Simulation summary

According to PBE, CsCl-type CoSi [Pm-3m] has a density of states N(E) averaged over approximately E$_{F}$ ± 0.2 eV of 0.814 states/eV per atom, a spin polarisation in the vicinity of the Fermi level of -57.54 % and a maximum local spin moment of 0.619 μ_B. At the rev-vdW-DF2 level, WMoTe4 [P-6m2] (-2.25% biaxial strain in the (0001) plane) shows a theoretical band-gap energy of 0.64 eV. At the PBE level, Cl1 F2 N1 Ru2 [Pmmm, No. 47] shows a theoretical band-gap energy of 0.00 eV. At the r2SCAN level, Ni$_{4}$AgCuSn$_{2}$ intermetallic [R-3m, No. 166] ([0001] axis strained uniaxially by +2.25%) shows a density of states N(E) averaged over approximately E$_{F}$ ± 0.2 eV of 0.493 states/eV per atom. At the r2SCAN level, Pd$_{2}$Ni$_{3}$ intermetallic [C2/m, No. 12] (treated as non-magnetic) shows an atomic volume of 12.3 Å^3/atom. According to r²SCAN+D3(BJ), gold selenide (AuSe$_{3}$) [P4/mmm, No. 123] (remark: doubtful: it includes the strain energy of another functional's geometry) has a ΔH$_{f}$ of 0.13 eV/atom. According to PET-OMAD-S (machine-learned potential), Mg$_{3}$Ag$_{13}$ intermetallic [P4mm, No. 99] (biaxially strained by -2% in the (001) plane) has an atomic volume of 16.6 Å^3/atom. According to r2SCAN, hafnium zirconium titanium oxide (HfZrTi$_{2}$O$_{8}$) [C222, No. 21] ([010] axis strained uniaxially by -3%) has an a of 5.557 angstrom, a unit-cell parameter b of 9.811 angstrom, a unit cell dimension c of 5.557 angstrom, a density ρ of 5.409 g/cm^3, an average nearest-neighbor distance of 1.976 angstrom and a shortest bond length from Hf to its first coordination sphere of 2.018 angstrom. At the PBEsol level, strontium aluminum silicide (SrAl$_{2}$Si$_{2}$) [P-3m1, No. 164] ([0001] axis strained uniaxially by -1%) shows an average transverse strain of 0.180 %. According to r2SCAN, rubidium bismuth oxide (RbBiO$_{2}$) [R-3m, No. 166] has a theoretical band-gap energy of 1.09 eV. At the SevenNet-0+D3(BJ) (machine-learned potential) level, beta-Si3N4 [P63/m] (-2% biaxial strain in the (10-10) plane) shows an atomic volume of 10.2 Å^3/atom. In experiments on unstrained Si3N4 (P63/m), the volume is 10.40 Å³/atom (295 K, diffraction). At the SevenNet-0 (machine-learned potential) level, GaAlO3 [R32] shows an atomic volume of 9.4 Å^3/atom. According to MACE-MPA-0 (machine-learned potential), C1 Ge1 [P3m1, No. 156] (biaxially strained by -4.5% in the (0001) plane) (remark: without LO-TO splitting) has a highest-frequency Γ mode without LO–TO splitting of 726 cm-1. According to PBEsol, Cd4 S3 Se2 Zn1 [R3m, No. 160] (+2.4% biaxial strain parallel to (0001), zero out-of-plane strain) has a reciprocal of the direction-averaged inverse hole effective mass of 0.226 m0, an energy relative to the unstrained structure of 10.04 meV/atom and an average in-plane stress (tensile positive) of 2.824 GPa. At the PET-OMat-S (machine-learned potential) level, S10 Sb1 Ta3 [P4mm, No. 99] shows a lowest optical phonon frequency at Γ (imaginary shown as negative) of -92.25 cm-1. According to PBEsol, C2 Ge2 Hf1 Si3 [P3m1, No. 156] (under 15 GPa pressure) has an atomic volume of 13.3 Å^3/atom.